With r2SCAN, we obtain for Ga2 Pd1 Sc3 (P4/mmm, no. 123) a unit cell dimension a of 3.346 angstrom, a lattice constant c of 9.859 angstrom, a density of 5.726 g cm⁻³ and a mean nearest-neighbor separation of 2.875 angstrom. With HSE06+D3, we obtain for H6 Li2 O6 Pt1 (P3̄, no. 147) a unit cell dimension a of 5.312 angstrom, a lattice constant c of 4.463 angstrom, a density of 4.735 g cm⁻³, a mean nearest-neighbor separation of 1.181 angstrom and a Li–neighbour distance averaged over the 6 closest atoms of 2.120 angstrom. In experiments on H6 Li2 O6 Pt1 (P-3), a = 5.341 Å. With r2SCAN, we obtain for thallium hexafluoroantimonate (R3̄, no. 148) (remark: doubtful: two programs disagree under PBEsol) a unit cell dimension a of 7.612 angstrom. Measurements on it find a = 7.67 Å (powder X-ray diffraction). With PBEsol, we obtain for antiperovskite Ca₃NBi (Pm3̄m, no. 221) (2 GPa) a unit cell dimension a of 4.792 angstrom, a density of 5.178 g cm⁻³, a mean nearest-neighbor separation of 2.595 angstrom, a shortest N–neighbor distance in the first coordination shell of 2.396 angstrom, a maximum distance from N to its first-shell neighbors of 2.396 angstrom and a relative volume change of -3.117 %. Measurements on Ca3NBi (Pm-3m) at ambient pressure find a = 4.888 Å (powder X-ray diffraction). Calculations on Sc2MgO4 (R3m) with r2SCAN yield a unit cell dimension a of 3.388 angstrom, a lattice constant c of 25.66 angstrom, a density of 3.482 g cm⁻³ and a mean nearest-neighbor separation of 2.017 angstrom. Calculations on BeZnSeTe (Pmm2) with r2SCAN yield a unit cell dimension a of 3.979 angstrom, a b of 4.009 angstrom, a lattice constant c of 5.685 angstrom, a density of 5.145 g cm⁻³, a mean nearest-neighbor separation of 2.386 angstrom and a shortest Te–neighbor distance in the first coordination shell of 2.443 angstrom. Calculations on Ag2 As1 O6 V1 (P1̄, no. 2) with r2SCAN yield a unit cell dimension a of 6.377 angstrom, a b of 6.424 angstrom, a lattice constant c of 7.099 angstrom, a density of 5.561 g cm⁻³ and a mean nearest-neighbor separation of 1.783 angstrom. Calculations on Ti4TaV3Mn2 (Amm2) (+3% uniaxial strain along [100]) with r2SCAN yield a unit cell dimension a of 4.474 angstrom, a b of 4.289 angstrom, a lattice constant c of 15.27 angstrom, a density of 7.198 g cm⁻³, a mean nearest-neighbor separation of 2.534 angstrom and a shortest V–neighbor distance in the first coordination shell of 2.457 angstrom. With r2SCAN+D3(BJ), we obtain for ordered GaSe₀.₅S₀.₅ (R3m, no. 160) ((0001)-plane biaxial strain: -1%) a unit cell dimension a of 3.629 angstrom, a lattice constant c of 23.77 angstrom, a density of 4.603 g cm⁻³, a mean nearest-neighbor separation of 2.382 angstrom, a shortest Se–neighbor distance in the first coordination shell of 2.420 angstrom and a maximum distance from Se to its first-shell neighbors of 2.420 angstrom. With r2SCAN, we obtain for Cd2 O6 Sb1 Y1 (R3, no. 146) a unit cell dimension a of 5.599 angstrom, a lattice constant c of 14.55 angstrom, a density of 6.703 g cm⁻³ and a mean nearest-neighbor separation of 2.062 angstrom. Calculations on Ba2 In3 Mg1 (Cm, no. 8) with r2SCAN yield a unit cell dimension a of 12.29 angstrom, a b of 5.233 angstrom, a lattice constant c of 8.632 angstrom, a density of 5.384 g cm⁻³, a mean nearest-neighbor separation of 3.210 angstrom and a conventional unit cell angle β of 134.4 degrees. With PBEsol, we obtain for Sc1 Se1 Te1 (Cm, no. 8) a unit cell dimension a of 14.27 angstrom, a b of 3.767 angstrom, a lattice constant c of 5.638 angstrom, a density of 5.990 g cm⁻³, a mean nearest-neighbor separation of 2.773 angstrom and a conventional unit cell angle β of 113.0 degrees. Calculations on PdCoO₂ delafossite with r2SCAN yield a unit cell dimension a of 2.826 angstrom, a lattice constant c of 17.75 angstrom, a density of 8.006 g cm⁻³, a mean nearest-neighbor separation of 1.919 angstrom, a shortest O–neighbor distance in the first coordination shell of 1.893 angstrom and a maximum distance from O to its first-shell neighbors of 2.000 angstrom. In the lab, it shows a = 2.831, c = 17.746 Å (delafossite 3R, hexagonal setting, powder X-ray diffraction). With HSE06+D3, we obtain for Cl3 Ge1 H4 N1 (R3, no. 146) (1 GPa) a unit cell dimension a of 7.046 angstrom, a lattice constant c of 10.60 angstrom, a density of 2.154 g cm⁻³, a mean nearest-neighbor separation of 1.588 angstrom, a shortest Ge–neighbor distance in the first coordination shell of 2.359 angstrom and a maximum distance from Ge to its first-shell neighbors of 2.359 angstrom. Calculations on Al1 Cr2 Fe1 (Pmmm, no. 47) ((001)-plane biaxial strain: +2.4%) with PBEsol (remark: doubtful) yield a unit cell dimension a of 2.964 angstrom, a b of 3.967 angstrom, a lattice constant c of 4.036 angstrom, a density of 6.538 g cm⁻³, a mean nearest-neighbor separation of 2.476 angstrom and a shortest Al–neighbor distance in the first coordination shell of 2.476 angstrom. With HSE06, we obtain for B2 C2 Mg1 (Pnnm, no. 58) a unit cell dimension a of 4.608 angstrom, a b of 7.214 angstrom, a lattice constant c of 2.759 angstrom, a density of 2.533 g cm⁻³ and a mean nearest-neighbor separation of 1.717 angstrom. Calculations on Ca1 F6 In1 (Fm3̄m, no. 225) with r2SCAN yield a unit cell dimension a of 8.624 angstrom, a density of 2.784 g cm⁻³ and a mean nearest-neighbor separation of 2.091 angstrom. With r2SCAN, we obtain for ZrAl2 (P6/mmm) a unit cell dimension a of 4.407 angstrom, a lattice constant c of 3.199 angstrom, a density of 4.481 g cm⁻³, a mean nearest-neighbor separation of 2.698 angstrom, a shortest Zr–neighbor distance in the first coordination shell of 3.005 angstrom and a maximum distance from Zr to its first-shell neighbors of 3.199 angstrom. In experiments on ZrAl2 (C14, MgZn2 type Laves phase, P63/mmc), the density is 4.56 g/cm³ (calculated from X-ray cell). Calculations on CdS (P63mc) with PBEsol yield a unit cell dimension a of 4.120 angstrom, a lattice constant c of 53.78 angstrom, a density of 4.856 g cm⁻³, a mean nearest-neighbor separation of 2.522 angstrom, a shortest S–neighbor distance in the first coordination shell of 2.521 angstrom and a maximum distance from S to its first-shell neighbors of 2.523 angstrom. Measurements on CdS (wurtzite, zincblende) find a density of 4.82 g/cm³ (300 K). With r2SCAN, we obtain for BaSr2ZrAl2O9 (P-3m1) a unit cell dimension a of 5.575 angstrom, a lattice constant c of 6.854 angstrom, a density of 5.416 g cm⁻³, a mean nearest-neighbor separation of 2.091 angstrom, a shortest Zr–neighbor distance in the first coordination shell of 2.074 angstrom and a maximum distance from Zr to its first-shell neighbors of 2.074 angstrom. With HSE06, we obtain for chalcopyrite magnesium silicon arsenide ((001)-plane biaxial strain: +3%) a unit cell dimension a of 6.098 angstrom, a lattice constant c of 10.21 angstrom, a density of 3.537 g cm⁻³, a mean nearest-neighbor separation of 2.439 angstrom, a shortest Mg–neighbor distance in the first coordination shell of 2.662 angstrom and a maximum distance from Mg to its first-shell neighbors of 2.662 angstrom. Measurements on unstrained MgSiAs2 (I-42d) find a = 5.908, c = 10.6 Å. With HSE06, we obtain for Al2 Ga1 In1 P2 Sb2 (P2, no. 3) a unit cell dimension a of 5.889 angstrom, a b of 5.935 angstrom, a lattice constant c of 5.910 angstrom, a density of 4.373 g cm⁻³, a mean nearest-neighbor separation of 2.497 angstrom and a conventional unit cell angle β of 90.36 degrees. Calculations on MoP (P-6m2) with r2SCAN yield a unit cell dimension a of 3.236 angstrom, a lattice constant c of 3.180 angstrom, a density of 7.309 g cm⁻³, a mean nearest-neighbor separation of 2.453 angstrom, a shortest P–neighbor distance in the first coordination shell of 2.453 angstrom and a maximum distance from P to its first-shell neighbors of 2.453 angstrom. Experimentally, MoP (P-6m2) has a = 3.23, c = 3.2 Å (WC type) and a density of 7.34 g/cm³. With r2SCAN, we obtain for NaGaSbH (P3m1) a unit cell dimension a of 4.248 angstrom, a lattice constant c of 5.521 angstrom, a density of 4.147 g cm⁻³ and a mean nearest-neighbor separation of 2.107 angstrom. Calculations on Al1 V3 Zr2 (R3̄m, no. 166) with r2SCAN yield a unit cell dimension a of 5.084 angstrom, a lattice constant c of 13.58 angstrom, a density of 5.938 g cm⁻³ and a mean nearest-neighbor separation of 2.718 angstrom. With r2SCAN, we obtain for double perovskite strontium aluminum niobate (under uniaxial strain of +4.5% in the [111] direction) a unit cell dimension a of 7.859 angstrom, a density of 5.362 g cm⁻³, a mean nearest-neighbor separation of 2.099 angstrom, a shortest Sr–neighbor distance in the first coordination shell of 2.728 angstrom, a maximum distance from Sr to its first-shell neighbors of 2.857 angstrom and an average strain perpendicular to the loading direction of -0.917 %. In experiments on unstrained Sr2AlNbO6 (Fm-3m), a = 7.786 Å (experimental cell edge). With PBEsol, we obtain for Al2 Ga1 N4 Sc1 (Cm, no. 8) (under uniaxial strain of -1% in the [001] direction) a unit cell dimension a of 11.75 angstrom, a b of 3.229 angstrom, a lattice constant c of 5.527 angstrom, a density of 4.034 g cm⁻³, a mean nearest-neighbor separation of 1.920 angstrom and a shortest Al–neighbor distance in the first coordination shell of 1.879 angstrom. Calculations on TaNbAsP (Pmm2) with r2SCAN yield a unit cell dimension a of 3.385 angstrom, a b of 3.394 angstrom, a lattice constant c of 11.60 angstrom, a density of 9.467 g cm⁻³ and a mean nearest-neighbor separation of 2.563 angstrom. With PBEsol, we obtain for Nb1 P2 Si2 Ta1 (P4mm, no. 99) a unit cell dimension a of 3.398 angstrom, a lattice constant c of 7.703 angstrom, a density of 7.317 g cm⁻³ and a mean nearest-neighbor separation of 2.535 angstrom. With PBEsol, we obtain for Ca1 S3 Sn2 (I4/mmm, no. 139) a unit cell dimension a of 4.040 angstrom, a lattice constant c of 17.22 angstrom, a density of 4.416 g cm⁻³, a mean nearest-neighbor separation of 2.826 angstrom and a S–neighbour distance averaged over the 6 closest atoms of 2.861 angstrom. Calculations on LiNb3O8 (Cm) with r2SCAN yield a unit cell dimension a of 12.98 angstrom, a b of 3.835 angstrom, a lattice constant c of 6.748 angstrom, a density of 4.297 g cm⁻³, a mean nearest-neighbor separation of 1.876 angstrom and a conventional unit cell angle β of 107.8 degrees. Calculations on ordered Mg₀.₅Cd₀.₅Te (I4̄2d, no. 122) with r2SCAN yield a unit cell dimension a of 6.505 angstrom, a lattice constant c of 13.04 angstrom, a density of 4.717 g cm⁻³ and a mean nearest-neighbor separation of 2.807 angstrom.